formula  symmetry  system  method  remark  result  experiment
beta-Sn₃N₄  P6₃/m, No. 176  -  PET-MAD-S 1.6 (machine-learned potential)  -  compression modulus 116 GPa  Sn3N4 (γ, spinel, Fd-3m): bulk modulus 149 GPa (equation of state)
Ta₂O₅  C2/m, No. 12  -  PBE  -  conduction-band effective mass 0.45 m₀  -
half-Heusler PtHfGe  F4̄3m, No. 216  -  PBE  doubtful  conduction-band effective mass 0.26 m₀  -
Sn3S2Se  P-3m1  on the lattice of Pb3S2Se  PBEsol  -  average nearest-neighbor distance 2.975 Å; ⟨d⟩ from the Sn site to its 6 NNs 2.982 Å  -
WNbGe₂Si₂  Amm2, No. 38  -  PET-OMat-S (machine-learned potential)  -  Voigt–Reuss–Hill shear modulus 124.9 GPa; polycrystalline Young's modulus (Hill) 299.0 GPa; ν_VRH 0.197; longitudinal sound velocity vl (polycrystalline) 6.143 km s⁻¹; speed of sound (shear waves, polycrystal) 3.774 km s⁻¹; θD from elastic constants 501.8 K  -
AsNbSe₄  -  two-dimensional (2D) nanosheet  r2SCAN  doubtful  valence band maximum below the vacuum level 5.51 eV  -
Al₂InSb₃  P3m1, No. 156  -  PBEsol+D3  -  hole effective mass (harmonic mean over directions) 0.127 m₀  -
MoWSe₂Te₂  P6̄m2, No. 187  +1.2% biaxial strain parallel to (0001)  r2SCAN+rVV10  -  calculated bandgap 0.32 eV  -
SnSi2  Cm  -  PET-MAD-S 1.6 (machine-learned potential)  -  ΔHf 0.14 eV per atom  -
SnAuAgLi  F4̄3m, No. 216  -  PBEsol  -  volume per atom 17.5 Å^3/atom  -
Al₆Ni₅Co  P2/m, No. 10  -1.6% biaxial strain parallel to (001)  PBE  -  DOS within ~0.4 eV of EF 0.493 states/eV per atom; spin polarisation in the vicinity of the Fermi level -0.11 %; maximum local spin moment 0.204 Bohr magnetons; E(ε) − E(0) 3.914 meV per atom; mean in-plane stress σ∥ (positive = tensile) -3.199 GPa  -
LaYPt4Ga4  P4mm  -  PET-OMat-S (machine-learned potential)  -  volume per atom 19.3 Å^3/atom  -
CuAl2  I4/mmm  -  MACE-MPA-0 (machine-learned potential)  -  volume per atom 14.6 Å^3/atom  CuAl2 (I4/mcm): volume 14.96 Å³/atom (diffraction)
AlB2-type ZrB2  P6/mmm  -  PBEsol  -  C33 453.6 GPa; C44 266.2 GPa; ν_VRH 0.134; longitudinal sound velocity vl (polycrystalline) 9.632 km s⁻¹; speed of sound (shear waves, polycrystal) 6.262 km s⁻¹; θD from elastic constants 946.1 K  C33 436.1 GPa (single crystal, 300 K), C44 248 GPa (hexagonal), Poisson's ratio 0.11 (polycrystal), Debye temperature 585 K (calorimetric, low temperature, acoustic modes only convention, low-temperature heat capacity)
Sn₂Ge₂SeTe₃  Pm, No. 6  -  rev-vdW-DF2  -  volume per atom 28.8 Å^3/atom  -
Hf4C3N  R-3m  +0.5% biaxial strain in the (0001) plane  PBE  -  volume per atom 12.4 Å^3/atom  -
Al₂LuYO₆  P3̄m1, No. 164  +0.8% biaxial strain parallel to (101̄0)  PBE  -  conduction-band effective mass 0.38 m₀  -
Zn₅MgO₆  P3m1, No. 156  -1.5% biaxial strain parallel to (101̄0)  rigid-ion Morse (force field)  -  E(ε) − E(0) 2.385 meV per atom; mean in-plane stress σ∥ (positive = tensile) -2.142 GPa  -
cubic perovskite MgKF₃  Pm3̄m, No. 221  +1% (110) biaxial strain, out-of-plane dimension fixed  RPBE  without LO-TO splitting  highest Γ-point phonon frequency 364 cm^-1  MgKF3 (Pm-3m): highest zone-centre phonon 457 cm⁻¹ (at room temperature, by far-infrared reflectivity, on a single crystal)
Ga₆PAs₂Sb₃  Pm, No. 6  -  vdW-DF-cx  -  calculated bandgap 0.00 eV  -
MoSSe  P6̄m2, No. 187  -1% biaxial strain parallel to (0001)  MACE-MPA-0+D3(BJ) (machine-learned potential)  -  softest optical mode frequency at q = 0 (negative if unstable) 19.51 cm^-1  -
Si₄C₃Ge  Amm2, No. 38  uniaxial [010] strain of +2.4%  AM05  -  DOS within ~0.2 eV of EF 0.102 states/eV per atom  -
GeSiO₄  P2₁/c, No. 14  uniaxial [100] strain of +0.5%  HSE06@PBE  -  calculated bandgap 4.69 eV  -
Zr₂Pb₃S₇  I4/mmm, No. 139  -  PBE  doubtful  hole effective mass (harmonic mean over directions) 0.896 m₀  -
CuCo2AlO4  C2/m  +1% biaxial strain in the (001) plane  PBE  -  lattice parameter a 11.72 Å; b 2.909 Å; c lattice constant 4.932 Å; ρ 5.443 g/cm^3; average nearest-neighbor distance 1.903 Å; minimum first-shell distance around Al 1.885 Å  -
Fe₂Mn₃LiO₈  R3m, No. 160  -  PBEsol  -  DOS within ~0.4 eV of EF 0.528 states/eV per atom; spin polarisation in the vicinity of the Fermi level -94.67 %; maximum local spin moment 3.403 Bohr magnetons  -
Mg₅Se₄Te  I4̄m2, No. 119  -  PBE0  -  calculated bandgap 3.49 eV  -
AlIn5N6  P31m  -  PBE  -  ρ 6.302 g/cm^3; average nearest-neighbor distance 2.064 Å; lattice parameter a 6.068 Å; c lattice constant 5.662 Å; ⟨d⟩ from the In site to its 4 NNs 2.186 Å  -
tetragonal Fe₂BaAs₂  -  uniaxial [001] strain of -0.8%  PBE  -  volume per atom 20.1 Å^3/atom  unstrained Fe2BaAs2 (I4/mmm): volume 20.43 Å³/atom (293 K, diffraction)
10H-ZnS  -  -0.8% biaxial strain parallel to (0001)  r2SCAN  -  conduction-band effective mass 0.20 m₀  unstrained ZnS (phase not stated): electron mass 0.28 m_e (300 K)
Pb₅S₃Te₂  I4/mmm, No. 139  +0.75% biaxial strain parallel to (110)  LDA  -  out-of-plane strain ε⊥ for the (110) orientation -0.119 %  -
TiMo2Si6  C222  -  PET-MAD-S 1.6 (machine-learned potential)  -  volume per atom 13.4 Å^3/atom  -